Computed values

| compound | symmetry | system | expt. | theory | remark | result |
|---|---|---|---|---|---|---|
| tetragonal ZrOSe | P4/nmm | - | - | OFR2 | - | volume per atom 14.7 Å3/atom |
| cubic Cu2In | Fd-3m | - | Cu2In (η, P63/mmc): formation enthalpy -24 kJ/mol, or -0.0829 eV/atom | GGA-PBEsol | - | E_form -0.03 eV per atom |
| tetragonal KCo2P2 | I4/mmm | - | - | HSE | - | lowest zone-center optical phonon frequency (negative if imaginary) 113.3 cm^-1 |
| chalcopyrite CdSnP2 | I-42d | - | Debye temperature 264 K (chalcopyrite) | GGA-PBEsol | - | elastic tensor component C33 89.38 GPa; elastic tensor component C44 41.02 GPa; Poisson's ratio νH in the Hill approximation 0.299; speed of sound (longitudinal, polycrystalline) 4.657 km/s; polycrystalline transverse sound velocity 2.495 km/s; θD from the mean sound velocity 283.3 K |
| monoclinic SnGe3SeTe3 | Pm | -1.5% biaxial strain in the (001) plane, other dimensions held | - | rVV10 | - | lowest zone-center optical phonon frequency (negative if imaginary) 18.01 cm^-1 |
| orthorhombic AgIn2NiSb2 | F222 | - | - | r²SCAN | - | volume per atom 21.3 Å3/atom |
| trigonal Zn5CdTe6 | P31m | - | - | GGA-PBEsol | - | average electron effective mass 0.08 m_e |
| monoclinic CsAuSe3 | C2/c | - | highest zone-centre phonon 243 cm⁻¹ (powder, far-IR absorption) | GGA-PBEsol | without LO-TO splitting | highest phonon wavenumber at q = 0 (without LO–TO splitting) 236 cm^-1 |
| ScGaAlN3 | Imm2 | +1.5% uniaxial strain along [010] | - | r²SCAN | without LO-TO splitting | highest phonon wavenumber at q = 0 (without LO–TO splitting) 660 cm^-1 |
| orthorhombic W2NbVTe8 | Imm2 | - | - | r²SCAN | doubtful: it includes the strain energy of another functional's geometry | E_form -0.27 eV per atom |
| cubic TiMo3 | Fm-3m | - | - | r²SCAN | - | volumetric mass density 8.929 g cm⁻³; mean nearest-neighbor separation 2.727 Å; lattice parameter along the a axis 6.297 Å; ⟨dNN⟩ (Mo site, 8-fold coordination) 2.727 Å |
| monoclinic OsAlO4 | P21/c | - | - | r²SCAN | doubtful | E_form -1.98 eV per atom |
| tetragonal Y2BiO2 | I4/mmm | +2.4% biaxial strain in the (100) plane | - | rMS-RPBEl | - | near-Fermi-level density of states (DOS, window half-width ≈ 0.2 eV) 0.120 states/eV per atom; average in-plane stress (σxx + σyy)/2 (tensile > 0) 2.397 GPa |
| rhombohedral B5PAsSb3 | R3m | -0.75% biaxial strain in the (10-10) plane | - | r²SCAN | - | volume per atom 15.7 Å3/atom |
| tetragonal Ge2Sn | P4/nmm | - | - | LDA | - | E_form 0.22 eV per atom |
| tetragonal HfNiGa | I4mm | - | - | optPBE-vdW | - | E_form -0.40 eV per atom |
| InGa7As8 | R3m | - | - | PET-OMat-S+D3(BJ) (machine-learned potential) | - | κl,avg (300 K) 15.05 W/(m K); κL perpendicular to c at 300 K 17.17 W/(m K); lattice thermal conductivity κL along c at 300 K 10.81 W/(m K); mean phonon thermal conductivity κph at 300 K, excluding phonon-isotope scattering 15.21 W/(m K) |
| trigonal TlMgYCl6 | P312 | - | - | r2SCAN+SOC | - | volume per atom 30.3 Å3/atom |
| ZnSiN2 | I-42d | +1% biaxial strain in the (110) plane | - | mBEEF | - | volume per atom 10.4 Å3/atom |
| trigonal PtNiCuAl3 | P3m1 | +2.4% uniaxial strain along [1-100] | - | r²SCAN | - | EPC constant λ 0.340; electron mean free path at 300 K 15.68 nm |
| tetragonal NaIn3P2Te2 | P-4m2 | -3% biaxial strain in the (001) plane | - | HISS | - | calculated minimum direct band gap 1.628 eV; ΔE vs. the undeformed cell 12.96 meV/atom; average in-plane stress (σxx + σyy)/2 (tensile > 0) -2.329 GPa |
| tetragonal Ti3CuAl2 | P4/mmm | - | - | GGA-PBEsol | - | lowest zone-center optical phonon frequency (negative if imaginary) 124.2 cm^-1; ρph(300 K) in the ab plane 22.71 uOhm cm; phonon-limited resistivity along the c axis at 300 K 46.55 uOhm cm; EPC constant λ 0.332; electron mean free path at 300 K 5.143 nm |
| tetragonal MoRuSi | I4mm | - | - | GGA-PBEsol | - | E_form -0.44 eV per atom |
| tetragonal BaMgAsF | P4/nmm | - | - | r²SCAN | doubtful | lattice thermal conductivity κL along c at 300 K 2.786 W/(m K) |
| tetragonal Sc6AgAuIn4 | I4/mmm | - | - | GGA-PBEsol | - | calculated bandgap energy 0.00 eV |
| Si3C | C2/m | +1.5% biaxial strain in the (001) plane | - | r²SCAN | - | near-Fermi-level density of states (DOS, window half-width ≈ 0.2 eV) 0.185 states/eV per atom |
| trigonal InGa2TeSe2 | P3m1 | +2.4% biaxial strain in the (0001) plane | - | MACE-MPA-0+D3(BJ) (machine-learned potential) | without LO-TO splitting | highest phonon wavenumber at q = 0 (without LO–TO splitting) 260 cm^-1 |
| tetragonal Fe2Co | I4/mmm | at 12 GPa | - | MEAM (force field) | - | lowest zone-center optical phonon frequency (negative if imaginary) 279.7 cm^-1 |
| orthorhombic Rh2GeSb | Pmc21 | - | - | GGA-PBEsol | - | bulk elastic modulus 162 GPa |
| hexagonal RbY2CsS4 | P-6m2 | - | - | HSE | - | volume per atom 28.1 Å3/atom |
| KInO2 | P63/mmc | +2% biaxial strain in the (11-20) plane, other dimensions held | - | r2SCAN+D4 | without LO-TO splitting | highest phonon wavenumber at q = 0 (without LO–TO splitting) 500 cm^-1 |
| monoclinic ScNbSe4 | C2/m | - | - | LC-ωPBE | - | volume per atom 27.7 Å3/atom |